At the r²SCAN+rVV10 level, antifluorite Rb2S (Fm-3m) shows a formation energy per atom of -1.23 eV per atom. In experiments on it, the formation enthalpy is -362 kJ/mol (298 K, thermochemical tables).
According to B3LYP, zirconium silicon sulfide (ZrSiS) (P4/nmm, no. 129) has a formation energy per atom of -1.21 eV per atom.
At the r²SCAN, corrected for spin-orbit coupling level, vacancy-ordered double perovskite rubidium hexabromostannate(IV) shows a formation energy per atom of -1.39 eV per atom.
At the r2SCAN meta-GGA level, CaC2-type LuC2 (I4/mmm) shows a formation energy per atom of -0.31 eV per atom. As measured, it has a formation enthalpy of -117 kJ/mol (298 K).
At the BEEF-vdW level, Cs2ZnGe3Te8 (P212121) shows a formation energy per atom of -0.43 eV per atom.
At the PET-OMat (a learned potential that was trained on PBE), at its own relaxed structure and not DFT's level, tantalum(IV) chloride (TaCl$_{4}$) (C2/m, no. 12) shows a formation energy per atom of -1.30 eV per atom. In experiments on TaCl4 (C2/m), the formation enthalpy is -705 kJ/mol (monoclinic, 298 K).
At the r2SCAN meta-GGA level, tetragonal PbTiO3 (P4mm) shows a formation energy per atom of -2.55 eV per atom. In the lab, PbTiO3 (P4mm) shows a formation enthalpy of -2.485 eV/atom (distorted CaTiO3 type, 298 K).
According to BLYP, Pb$_{5}$S$_{2}$I$_{6}$ (C2/m, no. 12) (remark: it relaxed far from the starting structure) has a formation energy per atom of -0.67 eV per atom.
According to BLYP, titanium carbosilicide MAX phase has a formation energy per atom of -0.76 eV per atom.
According to revPBE, rock-salt ThN (Fm-3m) has a formation energy per atom of -1.41 eV per atom. When it is measured, the formation enthalpy is -391.2 kJ/mol, or -2.027 eV/atom (298.15 K, National Bureau of Standards selected value).
At the r2SCAN meta-GGA level, C14 Laves phase NbFe$_{2}$ shows a formation energy per atom of -0.03 eV per atom. In the lab, NbFe2 (P63/mmc) shows a formation enthalpy of -11.1 kcal/mol (298 K).
At the r²SCAN, corrected for spin-orbit coupling level, CaSnO3 (Pnma) shows a formation energy per atom of -2.50 eV per atom.